Computed values

## Cd₅SeTe₄ [Imm2]
vdW-DF-cx results
calculated band gap: 0.47 eV
measured: Cd5SeTe4 (alloy, F-43m): band gap = 1.43 eV (photoluminescence)

## MgHf₂C [P6₃/mmc]
PET-MAD-S 1.6 (machine-learned potential) results
lowest optical phonon at the zone centre (negative if imaginary): 29.52 cm⁻¹

## Sc2Cd2C [R-3m]
DFT (r2SCAN) results
calculated band gap: 0.00 eV

## InAlPAs [Pmm2], -1.2% equibiaxial strain in (010)
DFT (LDA) results
energy relative to the unstrained cell: 3.200 meV/atom
mean in-plane stress, positive in tension: -1.730 GPa